Task: estimate the DFT (r2SCAN) result for Ca substituting for Sr (Ca_Sr) in SrPt4Ga2Al (space group R-3m, rhombohedral) (1 out of 4).
Answer: DOS within ~0.4 eV of EF 0.345 states/eV per atom

Q: What does DFT (PBEsol) give for a NaCl-type radium oxide(110) slab (10.0 Å thin film)?
A: The surface energy γ is 0.8 J/m².

Task: estimate the DFT (r2SCAN) result for the (010) surface of Ca2Cu2Ga (space group C2/c) (5.6 Å film).
Answer: surface energy γ 0.9 J/m²

Q: What does SevenNet-l3i5+D3(BJ) (machine-learned potential) give for YCuS2 (space group P3m1, trigonal)?
A: The B0 is 85 GPa.

Task: estimate the GAM result for a GaAl2C(10-10) slab (space group P63/mmc, hexagonal) (10.6 Å thin film).
Answer: DOS within ~0.2 eV of EF 0.237 states/eV per atom

Q: What does DFT (LDA) give for Br substituting for Se (Br_Se) (site 6 of 9) in Ti2Sn3SSe9 (space group P1, triclinic) (1 out of 18) (remark: doubtful: it includes the strain energy of another functional's geometry)?
A: The substitution energy E_sub is -1.3 eV.

Q: What does SevenNet-l3i5 (machine-learned potential) give for Li6Be3Si2Ge (space group Imm2, orthorhombic)?
A: The transverse elastic wave velocity in the polycrystal is 3.504 km s⁻¹ and the Debye temperature from elastic constants is 508.4 K.

Q: What does MGGAC give for a neutral Si antisite on the vanadium site (Si_V) in MgVSiO5 (space group Cc, monoclinic) (32 atoms per supercell)?
A: The net μ_spin per cell is 3.001 μB and the largest local spin magnetic moment μ_spin is 1.039 μB.

Task: estimate the DFT (PBEsol) result for a (110) film of RhPt2Ni2Al5 (about 8 Å thick (on the ordered crystal's own axes), with Co for the outermost Pt).
Answer: net magnetization 0.1 μB per atom

Task: estimate the MACE-MPA-0 (machine-learned potential) result for Na2TiTeO6 (space group R3).
Answer: E_form -2.1 eV per atom

Task: estimate the hybrid DFT (HSE06) result for an InGa4N2As3(11-20) slab (space group R3m, rhombohedral) (5.6 Å thin film) (remark: doubtful: the cell's symmetry or starting geometry may have kept it from a lower structure).
Answer: IP 5.4 eV

Task: estimate the DFT (LDA) result for a WSi(101) slab (space group P4/nmm, tetragonal) (11.0 Å thin film).
Answer: DOS within ~0.2 eV of EF 0.366 states/eV per atom

Task: estimate the HSE06+BSE result for ScGaNb2O8 (space group P-1, triclinic).
Answer: binding energy of the lowest Q = 0 exciton 0.527 eV, EX (lowest bright state) 4.413 eV and RI at 589 nm (incl. excitons) 2.339

Q: What does HSE06+D3(BJ) give for a neutral Se vacancy (site 7 of 9) in Sn2Pt3SSe9 (space group P3m1) (45-atom cell, from the pure elements) (remark: doubtful: it includes the strain energy of another functional's geometry)?
A: The ΔEf is 1.7 eV.

Q: What does HSEsol give for an In4AlP5(100) slab (space group I-4m2, tetragonal) (4.1 Å thin film)?
A: The computed minimum direct band gap is 2.557 eV.
Measurements on Al0.2In0.8P (P63mc) find a band gap of 1.8 eV (nanostructure, 300 K, broad cathodoluminescence peak assigned to the shell).

Task: estimate the hybrid DFT (HSE06) result for a neutral Ag monovacancy (V_Ag) in Ag3Zn3In (space group P63/m, hexagonal) (28-site supercell, all Δμ = 0 relative to the elemental phases) (remark: doubtful: it includes the strain energy of another functional's geometry).
Answer: ΔEf 0.5 eV

Task: estimate the DFT (r2SCAN) result for a CuIn3(010) slab (space group P21/m, monoclinic) (7.9 Å thin film) (remark: doubtful).
Answer: DOS within ~0.2 eV of EF 0.439 states/eV per atom

Q: What does hybrid DFT (HSE06) give for the (10-10) surface of Mg2MnPd3 (space group P-3m1) (3.8 Å film) (remark: not the ground state)?
A: The spin polarization around the Fermi energy is -8.11 %.

Task: estimate the hybrid DFT (HSE06) result for a (0001) film of Ru4Co (about 11 Å thick ({111} on the underlying cubic axes), with Fe for the outermost Ru).
Answer: computed Eg 0.0 eV

Task: estimate the DFT (PBEsol) result for the (101) surface of Ta5Rh4Pd (space group P4/mmm) (11.2 Å film).
Answer: surface energy γ 2.9 J/m²

Task: estimate the HISS result for a neutral interstitial H atom (H_i) in barium hexafluoroplumbate(IV) (BaPbF6) (space group R-3m, rhombohedral) (24 atoms per supercell).
Answer: computed E_LUMO − E_HOMO 1.951 eV, net μ_spin per cell 1 μB and largest local spin magnetic moment μ_spin 0.240 μB

Q: What does N12 give for a RhPt5Pd4(101) slab (space group P4/mmm, tetragonal) (10.9 Å thin film)?
A: The DOS within ~0.2 eV of EF is 1.973 states/eV per atom.

Task: estimate the r2SCAN+rVV10 result for a Pb3Sn2SeTe4(110) slab (space group I4/mmm, tetragonal) (9.5 Å thin film).
Answer: IP 4.4 eV

Task: estimate the MACE-MPA-0 (machine-learned potential) result for a CsNaPH(11-20) slab (space group P3m1, trigonal) (15.2 Å thin film).
Answer: surface energy γ 0.3 J/m²